* Al3Ga2Ta in P-4m2, #115: TM average volume per atom 16.4 Å^3/atom
* Ag2MgSe4Si in I-4, #82, at the lattice parameters of MgAg2SiS4: hybrid DFT (HSE06) calculated minimum direct band gap 2.733 eV
* CaCu4In in F-43m, #216, +1.5% uniaxial deformation along [001]: BLYP density of states within about 0.2 eV of the Fermi energy 0.475 states/eV per atom, strain energy E_s 0.945 meV atom⁻¹, longitudinal stress in uniaxial tension (+) or compression (−) 1.111 GPa
* Bi12SnO20 in I23, -2.4% uniaxial strain along [111]: hybrid DFT (HSE06) calculated band-gap energy 3.61 eV [lab value: unstrained Bi12SnO20 (I23): band gap 2.86 eV (powder, 295 K, diffuse reflectance)]
* NaAlH4 in Cmcm: hybrid DFT (HSE06) calculated minimum direct band gap 6.189 eV
* Cd2Zn3S3Se2 in R3m: MS0 ΔH_f -0.66 eV per atom
* zinc-blende AlAs in F-43m, -3% uniaxial strain along [110]: GFN1-xTB (tight binding) average volume per atom 21.4 Å^3/atom [lab value: unstrained AlAs (F-43m): volume 22.67 Å³/atom (diffraction)]
* Mo3NiRu2 in P-6m2, #187: HSEsol lowest optical-branch frequency at the BZ center (negative for an imaginary mode) 67.36 1/cm
* wurtzite TeZn in P63mc, #186, sheared by +1.12% between the [1-100] and [11-20] axes: DFT (LDA) calculated band-gap energy 1.01 eV [lab value: TeZn (P63mc): band gap 2.3 eV (nanostructure, micro-photoluminescence of single nanowires at room temperature)]
* MgNbRh2 in P4/mmm, #123: DFT (r2SCAN) ΔH_f -0.52 eV per atom
* CdLi2Se3SiTe in Cm, #8: PET-OMat-S (machine-learned potential) (remark: without LO-TO splitting) top zone-centre optical mode 410 1/cm
* AlB2-type HfB2 in P6/mmm, +2.25% biaxial strain in the (10-10) plane, other dimensions held: PET-MAD-S 1.6 (machine-learned potential) lowest optical-branch frequency at the BZ center (negative for an imaginary mode) 385.1 1/cm
* LiNSTh in R-3m, #166, at the lattice parameters of LiThNSe: DFT (r2SCAN) (remark: without LO-TO splitting) top zone-centre optical mode 560 1/cm
* S3Se7TiZr4 in P3m1, #156: vdW-DF2 average volume per atom 26.7 Å^3/atom
* AlCo3Ti2 in P4/mmm, #123: DFT-PBEsol ΔH_f -0.50 eV per atom
* NbPt2Cu in Pmmm, on the lattice of WPt2Cu: hybrid DFT (HSE06) density of states within about 0.2 eV of the Fermi energy 0.390 states/eV per atom, Fermi-surface average of v_F 7.525 10⁵ m/s